Crystal  Symmetry  System  Theory  Result  experiment
vacancy-ordered double perovskite cesium hexachloroplatinate(IV)  -  -  r2SCAN+rVV10  ΔE_f -1.59 eV atom⁻¹  -
Cs2 F6 Mn1 Rb1  I4/mmm, no. 139  -  r2SCAN+U  density ρ 4.40 g/cm³; E_hull (compound itself excluded from the hull) -14 meV atom⁻¹  -
CaMg5As4  P-3m1  -  r2SCAN+rVV10  volume per atom 22.0 Å3/atom  -
YZrN  R3m  no spin  rev-vdW-DF2  volume per atom 18.1 Å3/atom  -
GaHTe2  Cc  -  HSEsol  theoretical energy gap 1.61 eV  -
rhombohedral TmOF  -  -  r²SCAN  density ρ 9.13 g/cm³; E_hull (compound itself excluded from the hull) 10 meV atom⁻¹  TmOF (phase not stated): density 8.93 g/cm³
Ca2 Cd1 Pb1  Fm3̄m, no. 225  -  GGA-PBE  net magnetic moment μ 0.00 μB/atom  -
Fe1 O8 P2 Ru1  C2/m, no. 12  -  r2SCAN+U  density ρ 4.24 g/cm³; E_hull (compound itself excluded from the hull) 19 meV atom⁻¹  -
HfIrGe  F-43m  -  GGA-PBE  ΔE_f -0.69 eV atom⁻¹  -
vacancy-ordered double perovskite potassium chlorostannate  Fm3̄m, no. 225  -  DD-RSH-CAM with spin-orbit coupling  theoretical energy gap 5.75 eV  -
Ag1 F6 Pd2 Rb1  R32, no. 155  -  HSE  theoretical energy gap 3.68 eV  -
CsPd2Br5  C2/c  -  r2SCAN+rVV10  volume per atom 30.1 Å3/atom  -
LuIr8  I4/mmm  -  GGA-PBE  theoretical energy gap 0.00 eV  -
Ba5 Mn3 O12  R3̄m, no. 166  -  r2SCAN+U  volume per atom 15.4 Å3/atom  -
FeInF6  R-3  -  r2SCAN+U  density ρ 4.35 g/cm³; E_hull (compound itself excluded from the hull) 7 meV atom⁻¹  -
TlVCl3  P63/mmc  -  r2SCAN+rVV10  density ρ 5.00 g/cm³; E_hull (compound itself excluded from the hull) -27 meV atom⁻¹; cohesive energy 3.82 eV atom⁻¹  -
TaW4IrB2  I4/mcm  -  GGA-PBE  ΔE_f -0.22 eV atom⁻¹  -
Cl1 P1 Te1  P6₃mc, no. 186  -  r2SCAN+D4  volume per atom 25.0 Å3/atom  -
Cs2TcF6  P-3m1  -  a test of r2SCAN's magnetic order (no splitting calculated)  mean AM spin splitting at the HSE06 level 0.000 eV  -
H5 Pd2 Rh1  I4̄m2, no. 119  -  r2SCAN, from the elastic constants  longitudinal elastic wave velocity of the polycrystalline aggregate 4.93 km/s; polycrystalline transverse sound velocity 1.93 km/s; θ_D from the elastic constants C_ij 330 K  -
Yb2OsRh3B4  C2  no spin  r²SCAN  shear modulus of elasticity 53 GPa; E-modulus 144 GPa  -
Cu1 Li1 Se1  P4/nmm, no. 129  -  r²SCAN  density ρ 5.25 g/cm³; E_hull (compound itself excluded from the hull) 31 meV atom⁻¹; cohesive energy 3.43 eV atom⁻¹  -
barium cuprate (BaCuO₂)  P4/mmm, no. 123  -  r²SCAN  net magnetic moment μ 0.00 μB/atom  -
Ba2InNbO6  Fm-3m  -  HSE  theoretical energy gap 5.12 eV  -
copper monoxide (CuO)  I4/mmm, no. 139  -  r²SCAN  ΔE_f -0.65 eV atom⁻¹  CuO (monoclinic, C2/c): formation enthalpy -157.3 kJ/mol
BaLaFe2O6  R-3  -  r²SCAN  ΔE_f -2.52 eV atom⁻¹  -
CuFeO2  P41212  -  r²SCAN  maximum atomic magnetic moment μ_max 3.52 μ_B; net magnetization 0.00 T; energy of the lowest non-ferromagnetic order relative to the ferromagnetic state -296 meV per magnetic atom  CuFeO2 (delafosite, R-3m): ordered moment 4.4 μB (for Fe); CuFeO2 (delafossite, rhombohedral, R-3m): saturation moment per atom 1.25 μB (powder, in a saturating field, 8 K, pulsed-field magnetization)
Br4 Mg1 Pb1  C2/m, no. 12  -  r2SCAN+rVV10  volume per atom 31.0 Å3/atom  -
Mo2SeI2  P1  no spin  r²SCAN  density ρ 5.89 g/cm³; cohesive energy 3.73 eV atom⁻¹  -
TlBi  Pm-3m  -  r²SCAN  net magnetic moment μ 0.00 μB/atom  -
Au2 Cu4 O7  C2, no. 5  -  a test of r2SCAN's magnetic order (no splitting calculated)  mean AM spin splitting at the HSE06 level 0.000 eV  -
Bi1 Br1 Ca1 O2  P2₁/m, no. 11  -  HSE  theoretical direct band gap 4.31 eV  -